r²SCAN+rVV10 gives C4H4Li2O6 (Cc) an atomic volume of 9 Å^3/atom. Experiment gives it a volume of 9.27 Å³/atom (120 K, diffraction).
DFT-r2SCAN gives LaCu$_2$ (P6/mmm) a combined compliance S11 + S12 (0 K) of 8.01 1/TPa, a S$_{13}$ at 0 K of -4.89 1/TPa and a S$_{33}$ at 0 K of 18.0 1/TPa.
r²SCAN+rVV10 predicts that AgGaTe2 (I-42d) (at 300 K) has a cubic anharmonic force as a percentage of the harmonic force at classical thermal displacements of 23, a percentage share of four-phonon interactions in the scattering of heat-conducting phonons of 27 and a percentage contribution of tunneling to thermal conductivity of 6.
DFT-r2SCAN gives lithium tungstate-I (at 300 kelvin) a median free path of the heat carriers of 50 nm, a v$_{median}$ of heat-carrying phonons of 1.9 km s⁻¹ and a median lifetime of heat-carrying phonons of 23 ps.
r²SCAN+U gives Na$_2$Ti$_3$Cl$_8$ (C2/m) a root-mean-square displacement of chlorine atoms along a at 298 K of 0.135 Å, a r.m.s. amplitude of vibration of chlorine parallel to the b axis at 298 K of 0.137 Å and an rms thermal displacement of Cl atoms parallel to c at 298 K of 0.136 Å.
DFT-r2SCAN gives LaBS$_3$ (Pna2$_1$) a maximum thickness-shear electromechanical coupling coefficient k² of 3.0 %, a maximum effective transverse piezoelectric stress constant of a clamped thin film of 0.37 C/m² and a maximum piezoelectric energy-harvesting figure of merit (FOM) of 1.2 GPa.
r²SCAN+rVV10 predicts that PbTiO3 (P21/m) (remark: has imaginary modes; without LO-TO splitting) has a highest Γ-point phonon frequency of 726 cm-1. In the lab, PbTiO3 (tetragonal perovskite, P4mm) shows a highest zone-centre phonon of 626.8 cm⁻¹ (ceramic, 300 K, unpolarised Raman).
r²SCAN and r²SCAN+rVV10 gives AgZn$_2$GaTe$_4$ (I$\bar{4}$2m) an ε$_{inf}$ of 8.77, an ionic contribution to the dielectric constant of 2.33, a real part of the refractive index of 2.96, an optical anisotropy Δn of 0.000, a below-bandgap Fresnel reflectance of 0.245 and an electronic polarisability of 40.1 Å³ per formula unit.